Q: What does SevenNet-l3i5 (machine-learned potential) give for tetragonal Ba2ScSnO6 (P4/mmm)?
A: The volume is 14.8 Å³/atom.

Task: estimate the r²SCAN result for orthorhombic AgCu9 (Pmmm).
Answer: volume 12.1 Å³/atom

Task: estimate the r²SCAN result for pyrite-type palladium pernitride (Pa-3).
Answer: volume 10.5 Å³/atom

Q: What does r²SCANh give for orthorhombic In6Ga6As11P (Amm2)?
A: The volume is 26.4 Å³/atom.

Task: estimate the GGA-PBEsol result for orthorhombic Nb3MoIr6Co6 (Imm2).
Answer: volume 13.2 Å³/atom

Task: estimate the LDA result for 1T-NbTe2 (P-3m1).
Answer: volume 24.9 Å³/atom
In the lab, NbTe2 (C2/m) shows a volume of 26.20 Å³/atom (diffraction).

Q: What does r²SCAN give for monoclinic BiSbAs2 (Pm)?
A: The volume is 27.8 Å³/atom.

Q: What does r²SCAN give for monoclinic La3GaB (C2/m) (remark: doubtful: a reported test of magnetic order or of stability may not show what is said of it)?
A: The volume is 26.6 Å³/atom.

Task: estimate the MACE-MPA-0 (machine-learned potential) result for tetragonal HfNbMn2 (P4/mmm).
Answer: volume 15.0 Å³/atom

Q: What does PET-OMat-S (machine-learned potential) give for orthorhombic AgCu2Al4 (Fmm2)?
A: The volume is 15.0 Å³/atom.

Q: What does r²SCAN give for monoclinic AgAuSn8 (P2/c)?
A: The volume is 25.7 Å³/atom.

Task: estimate the r²SCAN result for tetragonal RuRh2Pt (I-4m2).
Answer: volume 14.0 Å³/atom

Q: What does PET-MAD-S 1.6 (machine-learned potential) give for orthorhombic Zn5S3Se2 (Imm2)?
A: The volume is 20.8 Å³/atom.

Q: What does GGA-PBEsol give for trigonal Co2In3 (P-3m1)?
A: The volume is 17.1 Å³/atom.

Task: estimate the r²SCAN result for monoclinic ZrPt5 (P2/m).
Answer: volume 16.0 Å³/atom

Task: estimate the HSE result for tetragonal LaPt4 (I4/mmm).
Answer: volume 19.0 Å³/atom

Task: estimate the GGA-PBEsol result for orthorhombic Pb8Se5STe2 (F222).
Answer: volume 29.3 Å³/atom

Task: estimate the r²SCAN result for orthorhombic Y6In5Ga (Cmmm).
Answer: volume 25.9 Å³/atom

Task: estimate the GGA-PBEsol result for monoclinic germania (C2/m).
Answer: volume 9.9 Å³/atom
When GeO2 (P42/mnm) is measured, the volume is 9.21 Å³/atom (diffraction).

Q: What does PET-OMat-S (machine-learned potential) give for LuB2C2 (P4/mbm)?
A: The volume is 9.7 Å³/atom.
Experiment gives it a volume of 9.76 Å³/atom (diffraction).

Q: What does PET-MAD-S 1.6 (machine-learned potential) give for tetragonal Ba5AuAg4 (P4/mmm)?
A: The volume is 32.9 Å³/atom.

Task: estimate the r²SCANh result for chalcopyrite ZnGeSb2 (I-42d).
Answer: volume 28.2 Å³/atom

Q: What does rev-vdW-DF2 give for monoclinic Hf4ZrS10 (C2/m)?
A: The volume is 22.2 Å³/atom.

Task: estimate the rVV10 result for Y2OBr2 (C2/m).
Answer: volume 25.8 Å³/atom